Calculated properties

We ran WC on tetragonal BaNi₂P₂ (space group I4/mmm) and found that its calculated bandgap is 0.00 eV. Experiment gives it a band gap of 0 eV (a metal, no gap).
We ran PBE0@PBE on an ultrathin sheet of SnSSe and found that its calculated bandgap is 2.41 eV.
When NbSbTe8 (space group P422) (1 + 1 superlattice) is calculated with hybrid DFT (HSE06), the calculated bandgap is 0.00 eV.
We ran WC on monoclinic Zn₂SeS (space group Cm) and found that its calculated bandgap is 1.50 eV.
We ran hybrid DFT (HSE06) on Al4PAs2Sb (space group Amm2) and found that its calculated bandgap is 1.33 eV.
We ran HSE06@PBE on an ultrathin sheet of Sb₂Se₂Te (two monolayers in the same orientation, selenium above selenium) and found that its calculated bandgap is 0.56 eV.
We ran DFT-LDA on an ultrathin sheet of BiSbSeTe₂ (two monolayers in the same orientation, tellurium above selenium) and found that its calculated bandgap is 0.43 eV.
We ran DFT-LDA on a sheet of In2SeS (two layers, turned 180°, Se over In) and found that its calculated bandgap is 1.07 eV.
When Hf3Zr3C2N2 (space group R32) (1 + 1 superlattice) is calculated with revPBE, the calculated bandgap is 0.00 eV.
We ran hybrid DFT (HSE06) on monoclinic ScGaAlBP₄ (space group Pm) (1/1 SL) and found that its calculated bandgap is 1.40 eV.
When trigonal MgSn₂I₃Br₃ (space group P31m) (1/1 SL) is calculated with SCAN, the calculated bandgap is 1.92 eV.
We ran GW (G0W0 from PBE) on Li2TaNbO6 (space group R3) (1 + 1 superlattice) and found that its calculated bandgap is 5.13 eV.
When an ultrathin sheet of molybdenum ditelluride is calculated with HSEsol, the calculated bandgap is 1.65 eV.
When MnFeCo2Pt2Ni2 (space group P4mm) (1 + 1 superlattice) is calculated with DFT (PBEsol), the calculated bandgap is 0.00 eV.
We ran DFT-LDA on Hf2PdZn (space group P4/mmm) and found that its calculated bandgap is 0.00 eV.
When monoclinic Ti₂Ta₂Si₃Ge (space group Pm) is calculated with MS2, the calculated bandgap is 0.00 eV.
We ran hybrid DFT (HSE06) on cubic Li₂GaSb (space group Fm3̄m) and found that its calculated bandgap is 0.18 eV.
We ran HSE06@PBE on LiNbO3-type lithium tantalate and found that its calculated bandgap is 5.59 eV. Experiment gives LiTaO3 (R3c) a band gap of 4.7 eV.
We ran DFT (r2SCAN) on an ultrathin sheet of HfSTe (parallel-stacked bilayer with S in the hollow position) and found that its calculated bandgap is 0.22 eV.
When WMoSeSTe2 (space group P3m1) (1 + 1 superlattice) is calculated with DFT (PBEsol), the calculated bandgap is 0.40 eV.
When trigonal lanthanum lutetium oxide (space group P3m1) is calculated with PBEsol0 (remark: doubtful: the k-points may have missed a band edge, or a crossing of bands), the calculated bandgap is 6.37 eV. In the lab, LaLuO3 (Pnma) shows an optical gap of 5.6 eV (at an unstated temperature, on a single crystal).
When an ultrathin sheet of Bi₂SeTe₂ (two monolayers in the same orientation, tellurium above tellurium) is calculated with rev-vdW-DF2, the calculated bandgap is 0.52 eV.
We ran HSE06@PBE on triclinic In₂MgZnSi₂N₆ (space group P1) (2/2 SL) and found that its calculated bandgap is 3.12 eV.
We ran DFT (r2SCAN) on monoclinic Ni₄SiGe₃ (space group Pm) and found that its calculated bandgap is 0.00 eV.